Computed values

[PW91] BiSbS3, sheet: calculated band gap = 0.7 eV
[PBE0@PBE] HfO2 in P42/nmc, (100) surface, 8.9 Å film: calculated band gap = 5.6 eV [observed: bulk HfO2 (monoclinic, P21/c): band gap 5.7 eV]
[DFT (PBEsol)] ordered Al0.5Ga0.5N in P3m1, trigonal: calculated band gap = 2.8 eV
[HSE06 hybrid DFT] ordered W0.5Mo0.5Te2 in Cm, monoclinic, two-dimensional (2D) nanosheet, 1L nanosheet: calculated band gap = 1.5 eV
[r2SCAN meta-GGA] Ba3Zr2SnO9 in Cmmm, orthorhombic: calculated band gap = 4.2 eV
[DFT-LDA] rutile-type IrO2, (001) slab, film thickness 4.7 Å: calculated band gap = 0.0 eV [observed: bulk IrO2 (rutile, P42/mnm): band gap 0 eV (metallic, no gap)]
[DFT (PBE)] WGe2 in I4/mmm, (100) surface, 5.0 Å film: calculated band gap = 0.0 eV
[DFT (PBE)] Pd6NiPtGe4Si4 in Cm, monoclinic: calculated band gap = 0.0 eV
[DFT (PBE)] Ag3NO4 in P-43n, cubic: calculated band gap = 0.0 eV
[vdW-DF-cx] HfSeTe in P3m1, trigonal, two-dimensional (2D) nanosheet, 4-layer stack: calculated band gap = 0.0 eV
[r2SCAN meta-GGA] YIn2N3 in Immm, (001) surface, 10.0 Å film: calculated band gap = 0.0 eV
[mBJ] KNaTaNbO6 in Pmmm: calculated band gap = 2.8 eV
[PBE+D3(BJ)] BiSbTe3 in P2/m, sheet, 2 layers: calculated band gap = 0.5 eV
[RPBE+D3] Ga2S3 in R-3, rhombohedral, (11-20) slab, film thickness 12.4 Å (remark: doubtful: the cells may differ in a second way, such as a distortion that only some of them made, so their differences needn't come from the stated change): calculated band gap = 1.8 eV [observed: bulk Ga2S3 (monoclinic, Cc): band gap 3.05 eV (single crystal, 300 K, thermoreflectance)]
[DFT (PBEsol)] PbSi2Ge3 in Imm2, orthorhombic, (010) slab, film thickness 6.1 Å: calculated band gap = 0.0 eV
[RPBE] GaAl5P2As4 in Cm, monoclinic, (010) slab, film thickness 6.0 Å: calculated band gap = 0.4 eV
[DFT (PBE)] ordered Sc0.6Al0.2Ga0.2N in Imm2, orthorhombic: calculated band gap = 0.9 eV
[HSE06 hybrid DFT] zinc-blende ZnSe in F-43m: calculated band gap = 2.7 eV [observed: band gap 2.7 eV (zincblende, 298 K)]
[HSE06+D3(BJ)-ATM] MgCd3Zn2O6 in P3m1, trigonal: calculated band gap = 1.8 eV
[GW (G₀W₀@PBE)] otavite (CdCO3): calculated band gap = 4.9 eV
[HSEsol] HfZrSeS3O2, two-dimensional (2D) nanosheet: calculated band gap = 2.2 eV
[DFT-LDA] Ta3Te4S2, two-dimensional (2D) nanosheet: calculated band gap = 0.0 eV
[HSE06 hybrid DFT] Li4Cu3AgS4 in I-42m: calculated band gap = 1.6 eV
[HSEsol] ordered ZnS0.8Te0.2 in I-4m2, tetragonal: calculated band gap = 2.0 eV